Computed values

Task: estimate the DFT (r2SCAN) result for ordered BaS0.5Te0.5 (space group No. 166) ((0001) plane strained biaxially by -1.5%).
Answer: energy relative to the unstrained cell 3.448 meV/atom and mean in-plane stress, positive in tension -0.918 GPa

Task: estimate the HSE06@PBE result for high quartz (SiO2) ((10-10) plane strained biaxially by -1.5%).
Answer: theoretical smallest direct gap 7.652 eV
Measurements on unstrained SiO2 (P42/mnm) find an optical gap of 8.75 eV (single crystal, 290 K, optical absorption threshold).

Task: estimate the DFT (PBE) result for ordered Mg0.75Hg0.25O (space group No. 65) ((100) plane strained biaxially by -1.5%).
Answer: lowest optical phonon at the zone centre (negative if imaginary) 87.33 cm⁻¹

Task: estimate the rev-vdW-DF2 result for Ge2SSe (space group Pmn21).
Answer: volume 22.2 Å³/atom